Computed values

PET-MAD-S 1.6 (machine-learned potential) gives trigonal Mo$_{3}$NbN$_{4}$ [P$\bar{3}$m1] a G$_{H}$ of 176.6 GPa, a polycrystalline Young's modulus (Hill) of 442.1 GPa, an E − E(P$\bar{6}$m2 order, 12% unlike pairs) of 0.445 meV/atom, a Poisson's ratio from the Hill-averaged bulk and shear moduli of 0.252, a v$_{L}$ (polycrystal) of 7.742 km/s and a S-wave velocity of the polycrystalline material of 4.460 km/s. DFT-PBEsol predicts that cubic perovskite CsCaF3 [Pm-3m] has a formation energy from the elements of -3.49 eV/atom. PET-OMat-S (machine-learned potential) gives double perovskite CaBa$_{2}$TeO$_{6}$ a bulk modulus B$_{0}$ of 104 GPa. DFT-HSE06 gives trigonal Sc$_{2}$YN$_{3}$ [P$\bar{3}$m1] (remark: doubtful: it includes the strain energy of another functional's geometry) an E − E(C2/m order, 50% unlike pairs) of -11.31 meV/atom. SevenNet-l3i5 (machine-learned potential) gives tetragonal CaH$_{2}$GeO$_{4}$ [I$\bar{4}$2d] a formation energy from the elements of -1.83 eV/atom. DFT-r2SCAN predicts that LaSb2As3 [P-6m2] (+0.75% biaxial strain in the (10-10) plane) has a volume per atom of 26.7 Å3/atom. DFT-PBE gives orthorhombic TiSi (titanium monosilicide) [Cmmm] (biaxial ε$_{∥}$ = -1.2%, (100) plane) a lowest Γ-point phonon frequency excluding acoustic modes (imaginary reported as negative) of 135.9 cm-1. Measurements on unstrained FeAl (Pm-3m) find an ordered moment of 0 μB (for Fe). DFT-PBEsol gives CsCl-type iron monoaluminide (biaxial ε$_{∥}$ = +1%, (110) plane) a N(E) within ~0.2 eV of E$_{F}$ of 1.082 states/eV per atom, an avg. Fermi velocity v$_{F}$ of 3.131 10⁵ m/s, a spin polarization near E$_{F}$ of -74.61 %, a largest single-site spin moment (m$_{max}$) of 0.744 μ_B and an elastic strain energy of 2.893 meV/atom. Experiment gives Si2N2O (Cmc21) at ambient pressure a volume of 11.70 Å³/atom (diffraction). DFT-PBEsol gives sinoite (disilicon dinitride oxide) (P = 8 GPa) a volume per atom of 11.1 Å3/atom. DFT-PBE gives rhombohedral SnAl$_{2}$BaO$_{6}$ [R32] (remark: doubtful: it includes the strain energy of another functional's geometry) a formation energy from the elements of -2.25 eV/atom. PBE+D3(BJ) gives LaTe2 [Pa-3] a ΔE relative to P4/nmm of 437.5 meV/atom. DFT-r2SCAN predicts that Heusler AlRu$_{2}$Ti [Fm$\bar{3}$m] has a bulk modulus B$_{0}$ of 228 GPa. DFT-PBE gives orthorhombic CuPdCoFe [Pmmm] (biaxial ε$_{∥}$ = -3%, (001) plane) a magnetic moment per atom of 1.21 μB/atom. SCAN predicts that Cs4Sn3S3 [Fmm2] has a calculated band gap of 0.00 eV. Measurements on unstrained CuI (F-43m) find a hole mass of 1.4 m_e (from emission band temperature shift, exciton-electron collision emission). DFT (LDA) predicts that γ-CuI [F-43m] (-1.5% biaxial strain in the (111) plane) has a hole effective mass m$_{h}$* harmonically averaged over directions of 0.368 mₑ. As measured, unstrained Ta2O5 (Amm2) has a band gap of 4.0 eV (powder, diffuse reflectance). DFT-PBE predicts that orthorhombic Ta$_{2}$O$_{5}$ (tantalum(V) oxide) [Cmmm] (ε_[010] = -2%, uniaxial) has a calculated minimum vertical band gap of 2.746 eV.